First-principles data

crystal  space group  method  shear modulus μ [GPa]  E-modulus [GPa]  lab value
CrB2  R-3m  r²SCAN  251.7  581  CrB2 (P6/mmm): shear modulus 175 GPa (single crystal, 300 K, rectangular parallelepiped resonance), Young's modulus 540 GPa
Ge2VN4  P63/mmc, hexagonal  r²SCAN  65  160  -
Nb2Mn3Sn  P63/mmc  GGA-PBEsol  85  221  -
MnAlO3  Pnma, orthorhombic  r²SCAN  102  263  -